DFT results

Task: estimate the RPBE result for LiF in P42/mnm (compare: structure).
Answer: RPBE equilibrium volume 11.53 Å³ per atom and E_form (GGA-RPBE) -2.870 eV per atom
Experimentally, LiF (Fm-3m) has a volume of 8.17 Å³/atom (diffraction) and a formation enthalpy of -616 kJ/mol, or -3.192 eV/atom (298 K).

Q: What does r2SCAN give for YNiPb intermetallic in Pnma?
A: The atomic volume is 21 Å³ per atom.

Q: What does r2SCAN give for rubidium iridium telluride (Rb₂IrTe₂) in Immm (remark: the magnetic order is undecided)?
A: The largest site-resolved magnetic moment is 0.54 μ_B, the magnetisation μ0M is 0.06 T, the absolute DOS spin polarization at EF is 8 % and the energetic preference for ferromagnetism over the lowest-lying alternative ordering is 0.0 meV per magnetic atom.

Task: estimate the PET-OMat, harmonic (on a structure that the potential relaxed and DFT didn't) result for Cs4KLiFe2F12 in R-3m (element: Fe).
Answer: minimum optical mode frequency at Γ from a machine-learning force field (MLFF, imaginary modes negative) 38 cm⁻¹, maximum phonon frequency at Γ from a machine-learned interatomic potential (no NAC) 529 cm⁻¹, minimum phonon frequency over cell-doubling q-points with a machine-learned interatomic potential (negative values denote imaginary frequencies) 20 cm⁻¹, wavenumber of the largest imaginary mode from a machine-learned force field (written as negative, 0 if absent) 0 cm⁻¹, maximum phonon frequency (machine-learning potential) 529 cm⁻¹ and average phonon frequency from a machine-learning interatomic potential 200 cm⁻¹

Task: estimate the r2SCAN result for CsLiF2 in C2/c.
Answer: bulk elastic modulus 33 GPa

Task: estimate the the learned potential PET-OMATPES, at its own relaxed structure and not DFT's result for barium cobalt phosphide (BaCoP) in P6₃/mmc.
Answer: equilibrium volume predicted by a machine-learned interatomic potential 23.45 Å³ per atom, formation energy from a machine learning potential at its own optimized geometries -0.710 eV per atom and energy relative to competing phases from a machine-learning potential at its own optimized geometries 202 meV/atom

Q: What does HSE06 give for calcium mercury iodide (CaHg₂I₂) in P3̄m1?
A: The calculated band-gap energy is 2.0 eV.

Q: What does r2SCAN+rVV10 give for calcium europium phosphide (CaEuP₂) in P6̄2m?
A: The shear modulus of elasticity is 32 GPa and the Young's modulus is 81 GPa.

Task: estimate the r2SCAN result for lutetium aluminum fluoride (LuAlF₆) in R3̄.
Answer: enthalpy of formation -4.1 eV per atom

Task: estimate the DD-r2SCANH result for CoBC4N4 in C2/c.
Answer: DD-r²SCANH direct–fundamental gap difference Eg,dir − Eg 0.01 eV

Q: What does r2SCAN+rVV10 give for RbC₃F in R3̄m?
A: The atomic volume is 15 Å³ per atom.

Task: estimate the PBE result for C14 Laves phase ZrCr₂.
Answer: total magnetic moment per atom 0.0 μB/atom

Q: What does PBEsol+DMFT at 600 K with a fixed double counting, paramagnetic give for A15 Ti₃Pt (double counting: fixed, kelvin: 600)?
A: The paramagnetic DMFT band gap is 0.0 eV, the m*/m_DFT from DMFT is 1.2, the linear specific-heat coefficient γ (DMFT, per f.u.) is 15.8 mJ/(mol K²), the largest screened local moment along one axis from paramagnetic DMFT is 0.2 μ_B and the maximum instantaneous local moment along a single axis (DMFT) is 1.64 μ_B.
As measured, Ti3Pt (Pm-3n) has a band gap of 0 eV (a metal, no gap).

Task: estimate the PBE result for manganese aluminum silicide (MnAlSi) in F222.
Answer: theoretical density 4.97 g/cm^3 and cohesive energy (E_coh) 4.30 eV per atom

Task: estimate the r2SCAN result for clinocervantite (antimony(III,V) oxide).
Answer: atomic volume 13 Å³ per atom
In the lab, SbO2 (C2/c) shows a volume of 12.66 Å³/atom (diffraction).

Q: What does r2SCAN give for Na₂BF₃(BF₄)₂ in P1?
A: The total magnetic moment per atom is 0.0 μB/atom.

Task: estimate the r2SCAN result for LaZnGe2 in Cmcm.
Answer: calculated band-gap energy 0.0 eV

Q: What does LDA give for Er₅C₂N₂ in C2/m (remark: 4f moments left out)?
A: The total magnetic moment per atom is 0.0 μB/atom.

Task: estimate the r2SCAN result for cerium cobalt germanide (Ce₂Co₃Ge₅) in Ibam.
Answer: total magnetic moment per atom 0.0 μB/atom

Q: What does optB86b-vdW give for H₃Br₃O₂ in P1?
A: The calculated band-gap energy is 1.9 eV.

Q: What does PBE give for barium beryllium phosphide (BaBe₂P₂) in P3̄m1?
A: The enthalpy of formation is -0.6 eV per atom.

Q: What does PBE force theorem, Monte Carlo give for Fe7Al in Im-3m (transition: Curie)?
A: The TC from force-theorem Jij is 1305 K.

Task: estimate the r2SCAN result for Al₂Si₄O₉F₄ in C2.
Answer: theoretical density 2.75 g/cm^3 and cohesive energy (E_coh) 6.15 eV per atom

Q: What does LDA give for yttrium cobalt silicide (YCo₂Si₂) in I4/mmm (compare: elements)?
A: The volume V calculated within the local density approximation (LDA) is 13.86 Å³ per atom and the E_f (LDA) is -0.944 eV per atom.